Computed values

The (010) surface plane of CsRbHOCl (space group #8) (film thickness 10.8 Å) was studied in PBEsol, where its electron affinity equals 1.81 eV. A Zn_Fe center in Cs₄Fe₂O₅ (space group #15) (substitution level 1/8) was studied in HSE06 (remark: not the ground state; doubtful), where its theoretical widest gap near the Fermi level equals 1.687 eV. The (110) surface plane of GaAl₂P₃ (space group #20) (film thickness 15.5 Å) was studied in r2SCAN, where its surface energy equals 1.70 J/m². PdNi5 (space group P-3m1) was studied in OFR2 (remark: doubtful: it includes the strain energy of another functional's geometry), where its formation energy equals 0.06 eV per atom. Within PBEsol, the (100) surface of ErFe2Si2 (space group I4/mmm) (3.9 Å film) is found to have a work function of 4.24 eV. A neutral v_Ga center in VPtGa (space group #107) (27-atom supercell) was studied in HSE06, where its density of states within about 0.4 eV of the Fermi level equals 0.297 states/eV per atom. Within optPBE-vdW, the (100) surface of Hf2Ni2Zn3 (space group C2/m) (12.3 Å film) is found to have a density of states within about 0.2 eV of the Fermi level of 0.695 states/eV per atom. A neutral V_Ti center in Hf₂TiS₂Se₄ (space group #164) (36-atom supercell, elemental reference states) was studied in rVV10, where its formation energy equals 6.70 eV. KAg2FeV2O8 (space group P-3) was studied in BEEF-vdW (remark: not the ground state), where its largest spin moment on one atom equals 3.953 μB. In experiments on it, the ordered moment is 3 μB (for Fe, 1.5 K, neutron powder diffraction). Within PBEsol, a neutral V_Pd center (site 2 of 3) in La₂Pd₄NiSb₃ (space group #115) (30-atom supercell, elemental reference states) is found to have a formation energy of 1.11 eV. Within MACE-MPA-0 (machine-learned potential), BaSrMgPd (space group #160) is found to have a formation energy of -0.36 eV per atom. Within vdW-DF2, the (100) surface of Cu2GeSSe2 (space group Cmc21) (11.5 Å film) is found to have an electron affinity of 4.72 eV. Within N12, a Ni_In center in B1 indium phosphide (substitution level 1/16) is found to have a density of states within about 0.4 eV of the Fermi level of 0.422 states/eV per atom. Within r2SCAN, the (111) surface plane of In₃Sn (space group #221) (film thickness 13.6 Å) is found to have a surface energy of 0.39 J/m². Within WC, LaY5As5P (space group Cm) (remark: doubtful: it includes the strain energy of another functional's geometry) is found to have an energy of mixing from LaY5As6 and LaY5P6 in the C2/m structure of 1.568 meV/atom. Al substituting for Ga (3-fold site) in MoGa3 (space group P42/mnm) (1 in 24) was studied in LDA (remark: doubtful: it includes the strain energy of another functional's geometry), where its substitution energy equals 0.04 eV. CuAgB₂C₈N₈ (space group #216) was studied in PBEsol, where its onset of strong absorption (10 per μm) equals 3.249 eV, its reflectance at 589 nm equals 10.12 %, its refractive index at 589 nm equals 1.933, its extinction coefficient at 589 nm equals 0.000, its refractive index at 193 nm equals 2.012 and its extinction coefficient at 193 nm equals 0.082. Within AM05, In substituting for Sn in Ag6SnSb (space group P4/mmm) (1 in 4) is found to have a density of states within about 0.4 eV of the Fermi level of 0.296 states/eV per atom. Within r2SCAN+D4, a Sb_Se center (next to 3 Cd and 1 Mg) in MgCd₆ZnSe₈ (space group #111) (substitution level 1/16) (remark: doubtful) is found to have a net spin moment of the cell of 0.333 μB and a largest spin moment on one atom of 0.108 μB. The (101̄0) surface plane of MgLaRu (space group #189) (film thickness 18.8 Å) was studied in MACE-MPA-0 (machine-learned potential), where its surface energy equals 0.90 J/m². Within PBEsol+D3(BJ), the (11-20) surface of Hg2ZnSe3 (space group P3m1) (4.2 Å film) is found to have an electron affinity of 3.89 eV. Within r2SCAN, a neutral Nb_Y center in YNbO₄ (yttrium niobate) (space group #13) (24-atom supercell, elemental reference states) is found to have a formation energy of 5.34 eV. Within LDA, the (110) surface plane of Al₂NP (space group #26) (film thickness 9.0 Å) is found to have a theoretical band gap of 1.74 eV. Within r2SCAN+rVV10, MnNiSe2S2 (space group Cm) is found to have a density of states within about 0.4 eV of the Fermi level of 0.381 states/eV per atom, a spin polarisation near the Fermi level of -12.47 % and a largest spin moment on one atom of 3.056 μB.